First-principles data

DFT (r2SCAN) gives La8Ag2Ga (C2/m) a distance between the nearest lanthanum and silver atoms of 3.00 Å and a distance between the nearest lanthanum and gallium atoms of 3.21 Å. DFT (r2SCAN) predicts that Sr3AtO7 (Cm) has an average volume per atom of 16.3 Å³ per atom. r²SCAN+rVV10 shifted to the HSE06 gap gives C6H6Br2O3 (C2/c) an index of refraction along b at a wavelength of 589 nm of 1.75, a RI at 589 nm (vibration direction 45° from a) of 1.78 and a refractive index at 589 nm at 15° to the c axis of 1.96. r²SCAN+rVV10 predicts that C24H32FeN2O10 (P-1) has a distance between the nearest hydrogen and oxygen atoms of 0.98 Å, a distance between the nearest hydrogen and carbon atoms of 1.08 Å, a distance between the nearest carbon and oxygen atoms of 1.25 Å, a distance between the nearest nitrogen and carbon atoms of 1.33 Å, a shortest C–C bond length of 1.37 Å and a distance between the nearest iron and oxygen atoms of 2.01 Å. DFT (r2SCAN) predicts that CaFe4Ga8 (I4/mmm) has a mean atoms-in-molecules (AIM) basin volume for Ca of 12.8 Å^3, a mean atoms-in-molecules (AIM) basin volume for Fe of 13.2 Å^3 and a mean atoms-in-molecules (AIM) basin volume for Ga of 16.2 Å^3. DFT (r2SCAN) gives LaNiCuGa (R3m) a La 5d projected DOS at the Fermi level (states/eV per La atom) of 0.93, a La 4f projected DOS at the Fermi level (states/eV per La atom) of 0.079, a Ni 3d projected DOS at the Fermi level (states/eV per Ni atom) of 0.64, a Cu 3d projected DOS at the Fermi level (states/eV per Cu atom) of 0.13, a Ga 4s projected DOS at the Fermi level (states/eV per Ga atom) of 0.026 and a Ga 4p projected DOS at the Fermi level (states/eV per Ga atom) of 0.59. DFT (r2SCAN) gives Zr3Ag2Zn4 (P-3m1) a ħω_p of 2.85 eV, a Fermi velocity v_F (rms) of 4.18 ×10⁵ m/s, a figure of merit ρ_0λ of 26.9 ×10⁻¹⁶ Ω m², a minimum plasma energy ħω_p of 2.83 eV, a maximum plasma energy ħω_p of 2.86 eV and a product of bulk resistivity and mean free path (ρ_0λ) along the optimal axis of 24.3 ×10⁻¹⁶ Ω m². DFT (r2SCAN) gives Au4In3Ga4 (Immm) a Re(ε) at 633 nm of -26 and a dielectric loss factor ε″ at 633 nm wavelength of 24. r²SCAN+rVV10 predicts that Rb2ZnSnBr6 (R-3) has a distance between the nearest zinc and bromine atoms of 2.61 Å, a distance between the nearest tin and bromine atoms of 2.91 Å and a distance between the nearest rubidium and bromine atoms of 3.45 Å. r²SCAN+U+rVV10 predicts that AgCu2Cl6 (P-1) has an avg. spin mag. moment per Ag (own + induced) of 1 Bohr magnetons and an avg. spin mag. moment per Cu (own + induced) of 1 Bohr magnetons. DFT (r2SCAN) predicts that Ag8Si (I4/mmm) has a volume-normalised absorption cross-section of a small spherical particle in water over 400–700 nm of 25 μm²/μm³ and a volume-normalised absorption cross-section of a small spherical particle in water over 700–1350 nm of 1.9 μm²/μm³. DFT (r2SCAN) gives Sc2GaAl (P4/mmm) a Re(ε) at 633 nm of -0.97 and a dielectric loss factor ε″ at 633 nm wavelength of 29. DFT (r2SCAN) gives Ni6IrCu (P4/mmm) a density of states at the Fermi level with spin-orbit coupling of 0.84 per eV per atom and a cohesion energy calculated with SO coupling of 4.69 eV per atom. DFT (r2SCAN) predicts that Sr2Pd4InGa3 (P-4m2) has an abs(C_Q) for In of 50.2 MHz and a maximum indium nuclear quadrupole resonance (NQR) frequency of 8.37 MHz. DFT (r2SCAN) predicts that Cu2ZrTeSeS (C2/m) has a g(E_F) of 0.045 per eV per atom. DFT (r2SCAN) predicts that La2Zn4Ga3Si (P-4m2) has a ρλ along the worst axis of 30.4 ×10⁻¹⁶ Ω m². DFT (r2SCAN) predicts that CsCuCdO2 (P2/c) has a hole effective mass at 2° from the c axis of 1.6 m₀, a b-axis hole effective mass of 2.4 m₀ and a hole effective mass at 2° from the normal to the bc plane of 10 m₀. DFT (r2SCAN) predicts that SrLa3Ir8 (R3m) has a C11 of 260 GPa, a C12 of 143 GPa, a C13 of 136 GPa, a C33 of 268 GPa, a C44 of 53.3 GPa and a C14 of -8.7 GPa. r²SCAN+rVV10 gives MgScGaCl6 (P-31c) a basal-plane hole effective mass of 1.0 m₀ and a c-axis hole effective mass of 0.68 m₀. hybrid DFT (HSE06) gives SnSe (tin selenide) (R3m) a calculated band gap E_g of 0.19 eV. Experimentally, SnSe (orthorhombic Pnma layered) has a band gap of 0.86 eV (300 K, earlier reports). DFT (r2SCAN) predicts that TlAg(SeO3)2 (C2/c) has a distance between the nearest selenium and oxygen atoms of 1.69 Å, a distance between the nearest thallium and oxygen atoms of 2.22 Å and a distance between the nearest silver and oxygen atoms of 2.38 Å. DFT (r2SCAN) predicts that VMn3Co4 (I4/mmm) has a CIE L* of 82, a CIELAB red-green coordinate a* of -1, a b* (CIELAB color) of 3 and a C* of 3. r²SCAN+rVV10 predicts that Cs3Ag2PbCl9 (P-3m1) has a ⟨q_Bader⟩(Cs) of 0.88 e, a ⟨q_Bader⟩(Ag) of 0.79 e, a ⟨q_Bader⟩(Pb) of 1.43 e and a ⟨q_Bader⟩(Cl) of -0.63 e. r²SCAN shifted to the HSE06 gap gives RbNaTcF6 (P-31c) a long-wavelength refractive index of 1.43, an ε_inf of 2.06, a n(589 nm) of 1.44, a zero-frequency electronic birefringence Δn(0) of 0.008, an optical anisotropy Δn (589 nm) of 0.008 and an Abbe value of 60. DFT (r2SCAN) predicts that Sr3Pd4Sn7 (C2/m) has a ⟨q_Bader⟩(Sr) of 1.37 e, a ⟨q_Bader⟩(Pd) of -0.91 e and a ⟨q_Bader⟩(Sn) of -0.07 e. DFT (r2SCAN) gives MoNi6Pd (P4/mmm) a logarithmic volume derivative of the magnetic moment of 4.39 and a bulk modulus of 222 GPa. r²SCAN+rVV10 predicts that Rb3P11 (Pbcn) has an electron effective mass along the a axis of 0.97 m₀, an electron mass parallel to the c-axis of 1.4 m₀ and an effective electron mass in the b direction of 1.4 m₀. r²SCAN shifted to the HSE06 gap predicts that Cu2B2Se3S (C2) has a calculated optical absorption onset relative to E_g of 0.71 eV, a photon energy at which the direct absorption coefficient reaches 10 μm⁻¹ of 3.50 eV, a linear absorption coefficient (direct transitions, 589 nm) of 0.00 per μm and an ideal PCE at 0.5 μm absorber thickness (direct transitions only) of 3.4 %. r²SCAN+U predicts that MnPtSbO6 (Pc) has a ⟨q_Bader⟩(Mn) of 1.92 e, a ⟨q_Bader⟩(Pt) of 1.72 e, a ⟨q_Bader⟩(Sb) of 3.05 e and a ⟨q_Bader⟩(O) of -1.11 e. r²SCAN+rVV10 predicts that Ba2Sn3Bi2 (C2/m) has an occupation n_6s per Bi atom of 1.8, a centre of gravity of the occupied Bi 6s states with respect to the Fermi energy of -10.88 eV, an occupation n_6p per Bi atom of 3.7 and a centre of gravity of the occupied Bi 6p states with respect to the Fermi energy of -2.43 eV. DFT (r2SCAN) predicts that CaCu2AlS4 (I-42m) has an occupation n_3d per Cu atom of 9.6, a centre of gravity of the occupied Cu 3d states with respect to the Fermi energy of -2.38 eV, an occupation n_3p per Al atom of 1.7, an occupation n_3p per S atom of 5.0 and a centre of gravity of the occupied S 3p states with respect to the Fermi energy of -3.51 eV. DFT (r2SCAN) gives Bi2ScO6 (P321) a volume-normalised absorption cross-section of a small spherical particle in water over 400–700 nm of 11 μm²/μm³ and a volume-normalised absorption cross-section of a small spherical particle in water over 700–1350 nm of 4.6 μm²/μm³.